Calculated properties

[GGA-PBEsol] tetragonal Ga2AlPAs2 (space group I-4m2, #119) (remark: doubtful): direction-averaged optical dielectric constant = 11.37, directionally averaged long-wavelength refractive index = 3.372
[SCAN] defect chalcopyrite zinc gallium sulfide: calculated bandgap = 2.87 eV
[SevenNet-l3i5+D3(BJ) (machine-learned potential)] rhombohedral Ga6AlN3As4 (space group R3m, #160), -1% (0001) biaxial strain: energy relative to the unstrained structure = 1.498 meV atom⁻¹, average in-plane stress (σxx + σyy)/2 (tensile > 0) = -1.381 GPa
[GGA-PBEsol] BaReSbBi (space group I4/mmm): ΔHf = -0.01 eV/atom
[PBE0] trigonal BaCd2P2 (space group P-3m1, #164), +0.5% (11-20) biaxial strain: calculated direct band gap = 1.860 eV; vs lab value: unstrained BaCd2P2 (P-3m1): band gap = 1.46 eV (powder, photoluminescence)
[GGA-PBE] cubic Mg2Ni (space group Fm-3m, #225): electronic density of states near the Fermi level (within about 0.2 eV) = 0.398 states/eV per atom, mean Fermi velocity ⟨vF⟩ = 7.556 10⁵ m/s, relative energy E_rel (reference: P6222 structure) = 216.6 meV atom⁻¹
[PET-OMAD-S (machine-learned potential)] cubic MoV2 (space group Fd-3m, #227) (remark: without LO-TO splitting): maximum zone-center phonon frequency (no LO-TO splitting) = 444 cm⁻¹
[PET-OMat-S (machine-learned potential)] cubic Ru3HgC (space group Pm-3m, #221), constrained to the Fe3HgC lattice (remark: without LO-TO splitting): maximum zone-center phonon frequency (no LO-TO splitting) = 656 cm⁻¹
[GGA-PBE] LaCu2 (space group P6/mmm), at 3 GPa (remark: without LO-TO splitting): maximum zone-center phonon frequency (no LO-TO splitting) = 191 cm⁻¹
[GGA-PBEsol] orthorhombic TiFeO4 (space group C222, #21), uniaxially strained by +0.75% along [110]: largest Ti–ligand distance in the first coordination shell = 1.985 Å, mean transverse normal strain = -0.293 %
[GGA-PBE] CsCl-type lithium auride (space group Pm-3m, #221): atomic volume = 15.4 A^3/atom
[LDA] cubic AlGe2TaO6 (space group Fm-3m, #225): calculated direct band gap = 2.006 eV
[PBE+rVV10L] tetragonal Sr2TiNbO6 (space group P4/mmm, #123) (remark: doubtful: it includes the strain energy of another functional's geometry): ΔHf = -3.05 eV/atom
[GGA-PBE] orthorhombic MnFe2Co8Ni (space group Cmm2, #35), -3.6% (001) biaxial strain: atomic volume = 10.8 A^3/atom
[GGA-PBEsol] orthorhombic TaMoGeSi3 (space group Amm2, #38), -1.5% (001) biaxial strain: lattice parameter along the a axis = 4.534 Å, unit-cell parameter b = 4.537 Å, unit-cell parameter c = 8.109 Å, calculated density = 8.637 g/cm^3, mean nearest-neighbour distance = 2.629 Å, minimum distance from Mo to its nearest neighbors = 2.630 Å
[GGA-PBE] trigonal Sn2CSi (space group P3m1, #156), uniaxially strained by +2.4% along [0001]: atomic volume = 22.1 A^3/atom